Sn4Ge3 (space group C2/m) | DFT-PBE | cell volume per atom: 25.6 Å3/atom
MgCd2S3 (space group P63mc), -1% biaxial strain in the (10-10) plane | PET-MAD-S 1.6 (machine-learned potential) | cell volume per atom: 24.3 Å3/atom
SrAlSi (space group P-6m2, No. 187) | DFT-PBEsol | cell volume per atom: 24.2 Å3/atom
layered lithium nickel oxide, pressure: 5 GPa | PET-OMat-S (machine-learned potential) | cell volume per atom: 8.3 Å3/atom
Pt2InP (space group Pmn2_1, No. 31) | DFT-PBEsol | cell volume per atom: 16.8 Å3/atom
Pb2LaNbO6 (space group C2/m, No. 12) | DFT-PBE | cell volume per atom: 15.9 Å3/atom
Nb4AsP3 (space group Pmm2, No. 25) | DFT-PBEsol | cell volume per atom: 15.9 Å3/atom
Pb3O2S (space group P-3m1) | MACE-MPA-0 (machine-learned potential) | cell volume per atom: 20.8 Å3/atom
Pt4GeSi3 (space group Pm, No. 6), uniaxial strain ε = +2% along [100] | PET-OMAD-S (machine-learned potential) | cell volume per atom: 15.3 Å3/atom
SmCuGa3 (space group I-4m2, No. 119) | DFT-PBE | cell volume per atom: 19.2 Å3/atom [experiment: SmCuGa3 (I4mm): volume 18.13 Å³/atom (293 K, diffraction)]
MgZnO2 (space group P3m1, No. 156) | DFT (r2SCAN) | cell volume per atom: 11.8 Å3/atom
Au3Sn (space group Fm-3m, No. 225) | DFT (r2SCAN) | cell volume per atom: 19.3 Å3/atom
Mg4SnSiO8 (space group F-43m, No. 216) | MACE-MPA-0 (machine-learned potential) | cell volume per atom: 10.8 Å3/atom
GeSiO4 (space group P2_1, No. 4), uniaxial strain ε = +1.5% along [100] | DFT-PBEsol | cell volume per atom: 15.9 Å3/atom
In5Al2N7 (space group C2), +0.8% biaxial strain in the (001) plane | GFN1-xTB (tight binding) | cell volume per atom: 15.9 Å3/atom
Sn2PbSi5 (space group Pm), +3.6% biaxial strain in the (001) plane | GFN1-xTB (tight binding) | cell volume per atom: 27.7 Å3/atom
Ti3MoCN (space group Imm2, No. 44) | DFT-PBEsol | cell volume per atom: 12.5 Å3/atom
HfTa3C2N2 (space group P3m1, No. 156) | DFT-PBE | cell volume per atom: 11.7 Å3/atom
TiWO5 (space group Pmn21), +0.5% biaxial strain in the (010) plane | PET-OMat-S (machine-learned potential) | cell volume per atom: 13.7 Å3/atom
Li2PtGa (space group F-43m), +1.5% biaxial strain in the (110) plane | SevenNet-l3i5 (machine-learned potential) | cell volume per atom: 14.2 Å3/atom [experiment: unstrained Li2PtGa (F-43m): volume 13.97 Å³/atom (diffraction)]
tin disulfide (SnS2) (space group I-42d, No. 122) | PBE+D3 | cell volume per atom: 27.5 Å3/atom
Zr4CAs4 (space group I4/mmm, No. 139), +3% biaxial strain parallel to (001) | PET-MAD-S 1.6 (machine-learned potential) | cell volume per atom: 27.0 Å3/atom
lanthanum pentaphosphide (LaP5) (space group P2_1/m, No. 11) | DFT-PBE (remark: doubtful: this method may have relaxed the cell to another structure than the given one) | cell volume per atom: 21.0 Å3/atom
BaCd2P2 (space group P-3m1, No. 164), pressure: 6 GPa | PET-OMat-S (machine-learned potential) | cell volume per atom: 23.8 Å3/atom